DFT results

Compound	Symmetry	Case	Method	Remark	Result	experiment
SnGe	R-3m	-	DFT (LDA)	-	density of states within about 0.2 eV of the Fermi level 0.171 states/eV per atom	-
Sn<sub>3</sub>As<sub>4</sub>	P6<sub>3</sub>/m	-	PET-MAD-S 1.6 (machine-learned potential)	-	volume 33.0 Å³ per atom	-
YLuO<sub>3</sub>	P-3m1	+1% biaxial strain in the (0001) plane	PW91	-	computed band gap 4.27 eV	-
ReAu<sub>2</sub>Cl<sub>6</sub>	R-3	-	rVV10	not the ground state	computed band gap 0.28 eV	-
MoFe<sub>2</sub>Al	I4/mmm	-	DFT-r2SCAN	-	density of states within about 0.4 eV of the Fermi level 0.566 states/eV per atom; largest spin moment on one atom 2.177 μB	-
gallium(II) sulfide (GaS)	-	two-dimensional crystal	DFT-PBE	-	ionization potential 6.24 eV	-
SiGe	C2/c	at 0.5 GPa	GFN1-xTB (tight binding)	-	volume 23.0 Å³ per atom	-
Ti<sub>2</sub>VCN<sub>2</sub>	P-3m1	+0.8% uniaxial strain along [0001]	GFN1-xTB (tight binding)	-	energy relative to the unstrained cell 0.603 meV/atom; uniaxial stress, positive in tension 2.374 GPa	-
Ge<sub>7</sub>Si	P3m1	-1.5% uniaxial strain along [11-20]	r²SCAN0	-	computed band gap 1.50 eV	-
wurtzite AlN	P63mc	+1.5% biaxial strain in the (0001) plane, other dimensions held	DFT-PBE	-	static permittivity 9.1	unstrained AlN (hexagonal, P63mc): static permittivity 8.5
Sc<sub>3</sub>In<sub>3</sub>GaN<sub>7</sub>	R3m	+1.5% biaxial strain in the (0001) plane	DFT-PBEsol	-	volume 11.8 Å³ per atom	-
Pb<sub>2</sub>ZrRuO<sub>6</sub>	P4/mmm	-	DFT-PBE	doubtful	largest spin moment on one atom 1.104 μB	-
SnSiO<sub>4</sub>	Cmmm	-	DFT-HSE06	-	computed smallest direct gap 3.737 eV	-
cubic lead titanate	Pm-3m	at 5 GPa	DFT (LDA)	-	volume 11.4 Å³ per atom	PbTiO3 (P4mm) at ambient pressure: volume 12.62 Å³/atom (298 K, diffraction)
Co<sub>3</sub>Cu<sub>3</sub>Sn<sub>2</sub>	R-3m	-	DFT-r2SCAN	doubtful: it includes the strain energy of another functional's geometry	energy of formation 0.15 eV per atom	-
Sr<sub>3</sub>Ru<sub>2</sub>SnO<sub>9</sub>	Cmmm	-1.5% biaxial strain in the (001) plane	MACE-MPA-0 (machine-learned potential)	-	volume 12.9 Å³ per atom	-
fcc titanium	-	-	PW91	-	volume 17.4 Å³ per atom	Ti (P63/mmc): volume 17.66 Å³/atom (diffraction)
LuAlSi2O7	C2/c	-	DFT-HSE06	-	computed smallest direct gap 6.402 eV	-
L12 Pt<sub>3</sub>Pb	-	-	DFT-r2SCAN	-	volume 17.2 Å³ per atom	volume 16.71 Å³/atom (diffraction)
SnGeSSe<sub>3</sub>	P3m1	-	PET-MAD-S 1.6+D3(BJ) (machine-learned potential)	without LO-TO splitting	top optical phonon 342 cm⁻¹	-
InBNP	P3m1	-	r²SCAN+rVV10	doubtful: it includes the strain energy of another functional's geometry	energy of formation 0.21 eV per atom	-
PbSiN<sub>2</sub>	P3m1	-0.5% biaxial strain in the (0001) plane	MACE-MPA-0+D3(BJ) (machine-learned potential)	-	volume 15.8 Å³ per atom	-
orthorhombic tridymite (silica)	C222<sub>1</sub>	-1.2% uniaxial strain along [100]	DFT-PBE	-	static permittivity 4.0	unstrained SiO2 (amorphous): static permittivity 3.9 (298 K)
AuTe2I	Pmma, no. 51	-0.8% strain applied along the [010] axis	DFT-r2SCAN	-	longest distance from Au to its first shell of neighbours 2.707 Å; mean transverse strain 0.254 %	-